Computed values

crystal & symmetry & case & functional & remark & result & experimental value \\
\hline
B2 RhAl & Pm-3m & +1.5% biaxial strain in the (001) plane, other dimensions held & LAK & - & average DOS within approximately ±0.2 eV of the Fermi level 0.295 states/eV per atom; average Fermi velocity 5.303 10⁵ m/s; elastic strain energy 8.477 meV per atom; average in-plane stress (σ$_{xx}$ + σ$_{yy}$)/2 (tensile > 0) 6.466 GPa & - \\
Ga4Al3As7 & R3 & at 2 GPa & LDA & doubtful: the result may owe much to the strain of another method's geometry & electron effective mass m* 0.07 mₑ & - \\
orthorhombic Hf$_3$Pd$_4$Si$_4$ & Immm & - & vdW-DF2 & - & E$_{form}$ -0.52 eV per atom & - \\
monoclinic Cu$_2$SiSeS$_2$ & Cc & - & PBEsol & without LO-TO splitting & top zone-centre optical mode 506 cm^-1 & - \\
cubic Ni$_2$SiO$_4$ & Fd$\bar{3}$m & at 5 GPa & PBEsol & - & mean atomic volume 9.0 A^3/atom & Ni2SiO4 (Fd-3m) at ambient pressure: volume 9.30 Å³/atom (296 K, diffraction) \\
tetragonal Rh$_2$CoPb & I4/mmm & - & PET-OMat-S (machine-learned potential) & - & C$_{44}$ 63.77 GPa; polycrystalline Poisson's ratio ν (Hill average) 0.357; polycrystalline longitudinal sound velocity 4.167 km s⁻¹; aggregate shear-wave velocity V$_S$ 1.962 km s⁻¹; Debye temperature (elastic) 262.9 K & - \\
hexagonal ZrO & P$\bar{6}$2m & - & mBEEF & - & average DOS within approximately ±0.2 eV of the Fermi level 0.029 states/eV per atom & - \\
rhombohedral SbAlO$_3$ & R3m & - & RPA@r2SCAN & - & E$_{form}$ -2.30 eV per atom & - \\
CCl3F3Si & C2/m & - & BEEF-vdW & doubtful & electron effective mass m* 2.11 mₑ & - \\
rhombohedral TaNbV$_2$Se$_6$ & R3 & - & PBEsol & - & calculated bandgap 0.00 eV & - \\
TiCo2NiSi5 & P3m1 & -0.8% uniaxial strain along [11-20] & MACE-MPA-0 (machine-learned potential) & - & mean atomic volume 13.6 A^3/atom & - \\
orthorhombic ordered Ta$_{0.5}$Nb$_{0.5}$W & Pmmm & - & PBEsol+DMFT & - & max. long-lived d moment (PM state) 0.088 Bohr magnetons; max. instantaneous d moment 1.707 Bohr magnetons; quasi-particle mass in units of the bare band mass 1.027 & - \\
Mg5BeNiSe8 & Immm & - & PET-MAD-S 1.6 (machine-learned potential) & - & mean atomic volume 20.4 A^3/atom & - \\
Ru7Pt & P4/mmm & - & WC & - & E$_{form}$ 0.08 eV per atom & - \\
orthorhombic Cr$_2$Co$_3$Ir$_3$ & Fmmm & +2.25% uniaxial strain along [100], other dimensions held & PBEsol & doubtful & mean nearest-neighbour (NN) spacing 2.584 angstrom; shortest Cr nearest-neighbour distance 2.584 angstrom; first-shell Cr bond distance (max.) 2.591 angstrom & - \\
monoclinic MnAg$_2$ & C2/m & - & BLYP & - & average DOS within approximately ±0.2 eV of the Fermi level 0.599 states/eV per atom; largest on-site spin moment 3.879 Bohr magnetons & - \\